DFT results

According to PET-MAD-S 1.6 (machine-learned potential), indium silver oxide (InAg$_7$O$_4$) (space group C2/m) (remark: doubtful: it relaxed to a cell whose proportions differ from the given one's by over 8%) has a cell volume per atom of 18.2 Å3/atom. According to r2SCAN, platinum ruthenium nickel silicide (PtRuNi$_2$Si$_4$) (space group Pm) has a cell volume per atom of 13.2 Å3/atom. According to rigid-ion Morse (force field), SnGeO4 (space group Pnc2) has a cell volume per atom of 10.6 Å3/atom. At the LDA level, Ga (gallium) (space group Cmce) (+2% strain applied along the [010] axis) shows a cell volume per atom of 18.9 Å3/atom. As measured, unstrained Ga (Cmce) has a volume of 19.47 Å³/atom (diffraction). According to rev-vdW-DF2, S2 Se8 Sn4 Ti1 (space group P3m1) has a cell volume per atom of 24.8 Å3/atom. According to PBEsol, tin lead sulfide (SnPbS$_4$) (space group I$\bar{4}$) has a cell volume per atom of 27.4 Å3/atom. At the GFN1-xTB (tight binding) level, platinum antimonide (Pt$_7$Sb) (space group Fm$\bar{3}$m) shows a cell volume per atom of 15.8 Å3/atom. According to PBE, thallium lanthanum lutetium sulfide (Tl$_2$LaLuS$_4$) (space group C2/m) has a cell volume per atom of 27.7 Å3/atom. According to PET-MAD-S 1.6 (machine-learned potential), beta-tin nitride (space group P6$_3$/m) (-1.5% strain applied along the [0001] axis) has a cell volume per atom of 16.6 Å3/atom. At the PBE level, K$_2$SeBr$_6$ (potassium hexabromoselenate) (space group Fm$\bar{3}$m) (-1% strain applied along the [111] axis) shows a cell volume per atom of 33.6 Å3/atom. Measurements on unstrained K2SeBr6 (Fm-3m) find a volume of 30.91 Å³/atom (diffraction). According to PET-OMat-S (machine-learned potential), NbBiTe5 (space group Pm, No. 6) has a cell volume per atom of 52.5 Å3/atom. According to PBEsol, intermetallic Fe$_2$CoNi (space group P2/m) has a cell volume per atom of 10.9 Å3/atom. According to PBEsol, BiBPAs (space group R3m) has a cell volume per atom of 20.9 Å3/atom. At the LDA level, Ag3In (space group P-3m1) shows a cell volume per atom of 17.6 Å3/atom. Experiment gives Ag3In (Pm-3m) a volume of 17.79 Å³/atom (diffraction). According to LDA, antifluorite Rb2Te (space group Fm-3m) has a cell volume per atom of 46.9 Å3/atom. According to PBEsol, SrHfO$_3$ (strontium hafnate) (space group Imma) has a cell volume per atom of 13.5 Å3/atom. At the PET-OMAD-S (machine-learned potential) level, C2 Ge1 Si2 Sn1 (space group Cm) (+0.5% strain applied along the [010] axis) shows a cell volume per atom of 15.0 Å3/atom. At the PBE level, La2CoAlO6 (space group P4/mmm) shows a cell volume per atom of 11.1 Å3/atom. According to PET-OMAD-S (machine-learned potential), tetragonal hafnium oxide (ε$_{biax}$ = -3% in the (001) plane) has a cell volume per atom of 10.4 Å3/atom. Experiment gives unstrained HfO2 (P21/c) a volume of 11.53 Å³/atom (diffraction). According to PET-OMat-S (machine-learned potential), NaGeI3 (space group Pm-3m) has a cell volume per atom of 41.6 Å3/atom. According to MACE-MPA-0 (machine-learned potential), Ge3 Mo2 Si5 Ta2 (space group Amm2) has a cell volume per atom of 14.6 Å3/atom. At the PBE+D3(BJ) level, lithium titanium sulfide (LiTi$_3$S$_6$) (space group P$\bar{3}$m1) shows a cell volume per atom of 16.8 Å3/atom. According to PBEsol, ordered GeS$_{0.5}$Te$_{0.5}$ (space group Pm) (ε$_{biax}$ = +1% in the (001) plane) has a cell volume per atom of 24.5 Å3/atom. At the PET-OMat-S (machine-learned potential) level, Ge1 N4 Si2 (space group P1) shows a cell volume per atom of 11.3 Å3/atom.